Q: What does SevenNet-l3i5 (machine-learned potential) give for Hf2Ta3Rh [R-3m, no. 166]?
A: The V/N is 19.1 A^3/atom.

Task: estimate the r2SCAN+D3(BJ) result for KNaHOCl [Pm, no. 6].
Answer: m_e* 0.46 m₀

Task: estimate the DFT-HSE06 result for Ag2CdZrS4 [I-42m, no. 121] (remark: without LO-TO splitting).
Answer: maximum zone-center phonon frequency (no LO-TO splitting) 366 cm^-1

Q: What does DFT-r2SCAN give for LaTaSi [P4/nmm, no. 129]?
A: The mass per unit volume is 8.333 g/cc, the average nearest-neighbor distance is 2.826 angstrom, the unit-cell parameter a is 4.051 angstrom, the c-axis length is 8.448 angstrom and the average Ta-site bond length (8 nearest neighbors) is 2.779 angstrom.

Task: estimate the DFT (LDA) result for Ag2Au [I4/mmm, no. 139] (+3% biaxial strain in the (001) plane, other dimensions held).
Answer: electronic density of states near the Fermi level (within about 0.2 eV) 0.289 states/eV per atom and mean carrier speed at the Fermi energy 11.48 10⁵ m/s

Q: What does DFT-r2SCAN give for BaPtZnIn [R3m] (-0.75% uniaxial strain along [0001])?
A: The unit-cell parameter a is 4.514 angstrom, the c-axis length is 18.05 angstrom, the mass per unit volume is 8.019 g/cc, the average nearest-neighbor distance is 2.880 angstrom, the shortest bond length from Pt to its first coordination sphere is 2.606 angstrom and the distance from platinum to the furthest atom in its first coordination sphere is 2.822 angstrom.

Task: estimate the DFT (LDA) result for LaAgGa2Al [Imm2].
Answer: ΔE_f -0.54 eV per atom

Q: What does DFT (LDA) give for Mg2ZrN2 [P-3m1, no. 164] (-1% uniaxial strain along [0001])?
A: The electronic density of states near the Fermi level (within about 0.2 eV) is 0.246 states/eV per atom.

Q: What does MACE-MPA-0 (machine-learned potential) give for K2NaSb [F-43m]?
A: The V/N is 32.8 A^3/atom.

Q: What does DFT-HSE06 give for Cd4PbSTe4 [R3m, no. 160] (on the lattice of Cd4HgSTe4)?
A: The calculated E_g^dir is 1.569 eV.

Q: What does DFT (LDA) give for NaYSSe [R3m]?
A: The wavenumber of the lowest-lying optical phonon at the Brillouin zone centre (negative if imaginary) is 132.8 cm^-1.

Q: What does DFT (LDA) give for NbVMo2 [F-43m, no. 216]?
A: The V/N is 14.9 A^3/atom.

Q: What does DFT-r2SCAN give for CaIrSn [P4/nmm, no. 129]?
A: The unit-cell parameter a is 4.424 angstrom, the c-axis length is 7.090 angstrom, the mass per unit volume is 8.401 g/cc, the average nearest-neighbor distance is 2.823 angstrom, the shortest bond length from Sn to its first coordination sphere is 2.686 angstrom and the distance from tin to the furthest atom in its first coordination sphere is 2.686 angstrom.

Task: estimate the DFT-HSE06 result for MgZn2O3 [P3m1, no. 156].
Answer: calculated E_g^dir 2.976 eV
Measurements on MgZn2O3 (alloy, P63mc) find a band gap of 3.99 eV (film, optical transmission).

Task: estimate the DFT (LDA) result for Y3Co2Ga [P4/mmm] (-2.25% biaxial strain in the (001) plane).
Answer: electronic density of states near the Fermi level (within about 0.2 eV) 0.645 states/eV per atom, spin polarization P close to the Fermi level 7.45 % and largest atomic spin magnetic moment 0.570 μB

Q: What does DFT-PBEsol give for BeZn3SeTe3 [Pmm2, no. 25]?
A: The θ_D^el is 256.1 K.